stannous telluride (SnTe) (Pnma) was studied in r2SCAN+rVV10, where its mean atomic volume equals 32.4 Å3/atom. Experiment gives SnTe (Fm-3m) a volume of 31.55 Å³/atom (diffraction).
Ti4Ag9C3 (titanium silver carbide) (P2/m) was studied in PBEsol, where its mean atomic volume equals 14.5 Å3/atom.
Within r²SCAN, C7N (R3m) is found to have a mean atomic volume of 8.8 Å3/atom.
Within r²SCAN, ZnHf2S4 (zinc hafnium sulfide) (Fd-3m) is found to have a mean atomic volume of 20.1 Å3/atom.
Within r2SCAN+rVV10, Pt3Te8 (R-3) is found to have a mean atomic volume of 25.1 Å3/atom.
Within r²SCAN, the Sc-Fe-Ga compound Sc6Fe16Ga7 (Fm-3m) is found to have a mean atomic volume of 14.8 Å3/atom.
cubic perovskite caesium magnesium fluoride was studied in HSE06, where its mean atomic volume equals 14.9 Å3/atom.
Mg2SiO4 (I-42d) was studied in r²SCAN, where its mean atomic volume equals 11.1 Å3/atom. Experiment gives Mg2SiO4 (Pnma) a volume of 10.37 Å³/atom (diffraction).